First-principles data

| Compound | Space group | Case | Theory | Remark | Result | observed |
|---|---|---|---|---|---|---|
| CuPt-ordered GaAlAs2 | R3m | Mg substituting for Al, 1 in 7 | PBEsol | - | substitution energy E_sub 0.82 eV | - |
| ordered LiTa0.5Nb0.5O3 | R3, #146 | - | PBE | - | lattice parameter along the a axis 5.189 angstrom; unit-cell parameter c 13.96 angstrom; mass density 5.873 g/cm3; avg. NN distance r_NN 1.940 angstrom; mean bond length at the Li site for 6-fold coordination 2.180 angstrom | - |
| Na2FeCdAs2(001) surface | P-4m2, #115 | slab thickness = 7.2 Å | PBEsol | - | D(E) averaged from about 0.2 eV below to about 0.2 eV above E_F 0.727 states/eV per atom; DOS spin polarization near E_F -72.06 %; maximum spin magnetic moment on a single atom 2.950 μB | - |
| RhCu2(001) surface | I4/mmm, #139 | slab thickness = 10.9 Å | PBE | - | avg. NN distance r_NN 2.584 angstrom; slab thickness d between the centres of the outermost atoms 9.032 angstrom; minimum atomic pair distance r_min 2.547 angstrom | - |
| TiHf2NbO8 | Pmmm | - | MACE-MPA-0 (machine-learned potential) | - | atomic volume 12.2 A^3/atom | - |
| WSeS | P-6m2, #187 | - | HSE06 | - | calculated widest DOS gap near the Fermi level E_F 1.400 eV; calculated energy separation between the highest filled and lowest empty states 1.400 eV | WSeS (P3m1): optical gap 1.9 eV (film, 1 layer, 0 K, photoluminescence) |
| MoW2O9 | Cmmm, #65 | - | r²SCAN+rVV10 | - | atomic volume 14.8 A^3/atom | - |
| Ag2Ni3Sn2 | Cm, #8 | - | PBEsol | - | atomic volume 16.2 A^3/atom | - |
| Ni4As3Bi(100) surface | Imm2, #44 | slab thickness = 7.3 Å | PBEsol | - | D(E) averaged from about 0.2 eV below to about 0.2 eV above E_F 0.555 states/eV per atom | - |
| ordered Cd0.5Zn0.5O | P3m1, #156 | Y_Zn center, 1 out of 9 | PBEsol | - | calculated energy separation between the highest filled and lowest empty states 0.000 eV | - |
| ScAl2In3N6 | Cm, #8 | - | PBE | doubtful: it includes the strain energy of another functional's geometry | excess enthalpy over a mechanical mixture of R3m ScInN2 and R3m AlInN2 -4.117 meV per atom | - |
| ordered Mo0.5W0.5Se2 | - | Cr_W center in a sheet, dopant: Cr, 25% | PBEsol | doubtful | vertical distance between the top and bottom atoms 3.355 angstrom; mean dopant-site bond length (CN = 6) 2.428 angstrom; relative change in area per atom -0.772 % | - |
| InBr | Cmcm, #63 | two-dimensional structure, number of layers: 2 | LDA | - | E_vac − E_CBM 3.36 eV | - |
| Ba2SrPbF4Cl2I2 | Pm, #6 | - | HSE03 | doubtful: it includes the strain energy of another functional's geometry | excess enthalpy over a mechanical mixture of Pm BaSrF2ClI and Pm BaPbF2ClI -6.615 meV per atom | - |
| Pt2Mo-type VNi2 | Immm | (001) surface, 7.5 Å film | r²SCAN | - | D(E) averaged from about 0.2 eV below to about 0.2 eV above E_F 1.365 states/eV per atom | - |
| NbN | I4_1md, #109 | H_i× center, 36-atom host supercell, N-rich regime | LDA | doubtful: it includes the strain energy of another functional's geometry | defect formation enthalpy ΔH_f 0.92 eV | - |
| ZrGeSi2N4O2 | P1, #1 | - | MACE-MPA-0 (machine-learned potential) | - | aggregate shear-wave velocity V_S 3.505 km/s; Θ_D (elastic) 483.2 K | - |
| wurtzite AlP | - | P_Al× center, 36 atoms per supercell | LDA | - | calculated widest DOS gap near the Fermi level E_F 0.561 eV; calculated energy separation between the highest filled and lowest empty states 0.486 eV | undoped AlP (phase not stated): band gap 2.45 eV (approximate) |
| 15R-SiC | - | - | revPBE+D3(BJ) | - | calculated widest DOS gap near the Fermi level E_F 1.953 eV; calculated energy separation between the highest filled and lowest empty states 1.953 eV | band gap 3.0 eV (15R, indirect) |
| TaNbC | P2/m, #10 | - | LDA | - | D(E) averaged from about 0.4 eV below to about 0.4 eV above E_F 0.404 states/eV per atom | - |
| ScCu2InO4 | P-3m1 | - | PBE | - | enthalpy of formation -1.75 eV/atom | - |
| ordered Mg0.625Zn0.375S0.75Se0.125Te0.125 | Cm, #8 | - | SCAN | - | atomic volume 22.9 A^3/atom | - |
| ordered Ge0.4Si0.6(001) surface | C2/m, #12 | hydrogen-terminated film, 10.6 Å thick | PBE0@PBE | - | calculated direct band gap 2.608 eV | - |
| CaBe2As2 | P-3m1 | (11-20) surface, 5.7 Å film | optB86b-vdW | doubtful: it includes the strain energy of another functional's geometry | specific surface energy 0.92 J/m2 | - |
| ordered PbSn2S1.5Se1.5 | Pm, #6 | - | LDA | - | bulk modulus B 53 GPa | - |
| Si | Ia-3 | As substituting for Si, 1.56% As | r²SCAN | - | lattice parameter along the a axis 6.646 angstrom; mean dopant-site bond length (CN = 4) 2.446 angstrom; relative change in mean atomic volume 0.067 % | - |
| WMo | Cmmm | (100) surface, 4.8 Å film | rev-vdW-DF2 | - | D(E) averaged from about 0.2 eV below to about 0.2 eV above E_F 1.977 states/eV per atom | - |
| CuSn4 | Ccce, #68 | - | r²SCAN | - | lattice parameter along the a axis 6.318 angstrom; lattice parameter b 12.08 angstrom; unit-cell parameter c 6.298 angstrom; mass density 7.442 g/cm3; avg. NN distance r_NN 2.777 angstrom; mean bond length at the Cu site for 8-fold coordination 2.781 angstrom | - |
| Mg3InPt4Zn4 | Pmm2, #25 | - | PBEsol | - | atomic volume 16.1 A^3/atom | - |
| Ir2PdCuB2 | Cc, #9 | - | rSCAN | - | D(E) averaged from about 0.4 eV below to about 0.4 eV above E_F 0.340 states/eV per atom | - |
| B2NP(11-20) surface | P3m1, #156 | slab thickness = 5.8 Å | PBE | doubtful: it includes the strain energy of another functional's geometry | specific surface energy -0.52 J/m2 | - |
| HfSnGeSiO8 | Pmmm, #47 | - | PBE | doubtful: it includes the strain energy of another functional's geometry | excess enthalpy over a mechanical mixture of Pmmm HfGe2SiO8 and Pmmm HfSn2SiO8 30.99 meV per atom | - |